DFT results

Within BEEF-vdW, LiNi [Pm-3m, No. 221] is found to have a density of states N(E) averaged over approximately E_F ± 0.2 eV of 0.786 states/eV per atom and a mean carrier speed at the Fermi energy of 3.974 10⁵ m/s.
MoNbSi [Fmmm, No. 69] was studied in DFT-r2SCAN, where its cell volume per atom equals 15.3 Å³/atom.
Ti3WSi3Ge [Pm, No. 6] was studied in HISS, where its theoretical bandgap equals 0.00 eV.
Within DFT-r2SCAN, PdRuHf2 [Fm-3m, No. 225] (remark: doubtful: two programs disagree under PBEsol) is found to have a ρ(300 K) of 24.9 μΩ·cm.
Within DFT (LDA), Al5Rh [P-62m, No. 189] is found to have a cell volume per atom of 14.7 Å³/atom.
CuRu2NbW2 [P4mm, No. 99] (same cell size and shape as Ta2NbRu2Cu) was studied in DFT-PBEsol, where its avg. NN distance r_NN equals 2.642 Å and its average distance from the W site to the atoms in its nearest-neighbour shell equals 2.808 Å.
CuMgO2 [P4/mmm, No. 123] was studied in DFT-r2SCAN, where its theoretical bandgap equals 0.00 eV.
Al2InSb3 [I-4m2, No. 119] was studied in MACE-MPA-0 (machine-learned potential), where its cell volume per atom equals 31.8 Å³/atom.
MgZr2Rh [P4mm] was studied in HISS (remark: without LO-TO splitting), where its maximum zone-center phonon frequency (no LO-TO splitting) equals 291 cm⁻¹.
WMo5 [Cmmm] was studied in DFT-r2SCAN, where its cell volume per atom equals 15.7 Å³/atom.
Within DFT-r2SCAN, LaSc4 [I4/m, No. 87] (remark: doubtful) is found to have a Drude plasma frequency for light polarized in the basal plane of 2.814 eV, a Drude plasma energy ħω_p along the c axis of 3.243 eV and a product of resistivity and electron mean free path along the c direction of 11.48 10⁻¹⁶ Ω m².
Within DFT-r2SCAN, Al3P2As [P3m1, No. 156] is found to have a cell volume per atom of 21.2 Å³/atom.
Within optB88-vdW, Sc2SiSe [P4/mmm, No. 123] is found to have a theoretical bandgap of 0.00 eV.
Within evGW0@r2SCAN, silver diphosphide [P21/c, No. 14] is found to have a theoretical bandgap of 1.10 eV.
VTaGe [I4/mmm, No. 139] was studied in optB88-vdW (remark: doubtful: it includes the strain energy of another functional's geometry), where its formation enthalpy equals -0.29 eV/atom.
Within HSE06+D3(BJ), carbon dioxide [R-3c, No. 167] (at p = 3 GPa) (remark: without LO-TO splitting) is found to have a maximum zone-center phonon frequency (no LO-TO splitting) of 2464 cm⁻¹. Experiment gives CO2 (alpha-CO2 (cubic), Pa-3) a highest zone-centre phonon of 2344 cm⁻¹ (film, 65 K, infrared transmission spectroscopy).
Within DFT-r2SCAN, Zn2SnCdTe4 [C2/m, No. 12] is found to have a min. optical phonon freq. at Γ (imag. as negative) of 34.16 cm⁻¹.
Within DFT-r2SCAN, AlCdPS [R3m, No. 160] (remark: without LO-TO splitting) is found to have a maximum zone-center phonon frequency (no LO-TO splitting) of 421 cm⁻¹.
Ru2YLaGe2Si4 [Amm2, No. 38] was studied in DFT-r2SCAN, where its lattice parameter a equals 6.000 Å, its unit cell dimension b equals 5.984 Å, its lattice parameter c equals 10.11 Å, its crystal density equals 6.292 g cm⁻³ and its avg. NN distance r_NN equals 2.503 Å.
Within r2SCAN+D3(BJ)-ATM, InZn3ScO6 [R3m, No. 160] (remark: doubtful: it includes the strain energy of another functional's geometry) is found to have a formation enthalpy of -2.14 eV/atom.
In6P3AsSb2 [P3m1, No. 156] was studied in DFT-r2SCAN, where its formation enthalpy equals -0.28 eV/atom.
Ta2Cr2C3 [C2/m, No. 12] (biaxially strained by +3% in the (010) plane, cell otherwise fixed) was studied in DFT-r2SCAN (remark: without LO-TO splitting), where its maximum zone-center phonon frequency (no LO-TO splitting) equals 684 cm⁻¹.
Within DFT-PBEsol, GeSi2 [C2/m] is found to have a bulk elastic modulus of 85 GPa.
hexagonal gadolinium oxide ((10-10) biaxial strain, ε = -1.2%) was studied in DFT-r2SCAN (remark: without LO-TO splitting), where its maximum zone-center phonon frequency (no LO-TO splitting) equals 481 cm⁻¹. In experiments on unstrained Gd2O3 (Ia-3), the highest zone-centre phonon is 569 cm⁻¹ (powder, Raman).
SrPbTi2O6 [Pmm2] was studied in MACE-MPA-0 (machine-learned potential) (remark: without LO-TO splitting), where its maximum zone-center phonon frequency (no LO-TO splitting) equals 703 cm⁻¹.
Within PBEsol+DMFT, Pd4PtNiMg6 [I4/mmm, No. 139] is found to have a largest screened d-shell local moment in the paramagnetic phase of 0.072 μB, a largest unscreened (instantaneous) d-shell local moment of 0.874 μB and a mass enhancement m*/m of 1.085.
Within DFT-HSE06, AuPtScMg [F-43m, No. 216] (remark: without LO-TO splitting) is found to have a maximum zone-center phonon frequency (no LO-TO splitting) of 268 cm⁻¹.
L21 InPd2Mn was studied in DFT-PBEsol, where its min. optical phonon freq. at Γ (imag. as negative) equals 117.5 cm⁻¹.
Zr3HfSe6Te2 [P3m1, No. 156] ((0001) biaxial strain, ε = -1.5%) was studied in r2SCAN+D3(BJ), where its density of states N(E) averaged over approximately E_F ± 0.4 eV equals 0.195 states/eV per atom, its energy difference ΔE with respect to the unstrained lattice equals 4.710 meV per atom and its average in-plane stress (σ_xx + σ_yy)/2 (tensile > 0) equals -1.968 GPa.
stannite-type InZn2CuS4 was studied in DFT-r2SCAN, where its crystal density equals 4.457 g cm⁻³, its avg. NN distance r_NN equals 2.335 Å, its lattice parameter a equals 5.454 Å, its lattice parameter c equals 10.96 Å and its mean bond length between the In site and its 4 nearest neighbours equals 2.475 Å.
Within DFT-PBEsol, SnIn2CaO6 [R3, No. 146] is found to have a Θ_D (elastic) of 443.5 K.
SnMnCd [P4/nmm, No. 129] was studied in r2SCAN+rVV10 (remark: not the ground state), where its net spin moment equals 0.00 μB per atom.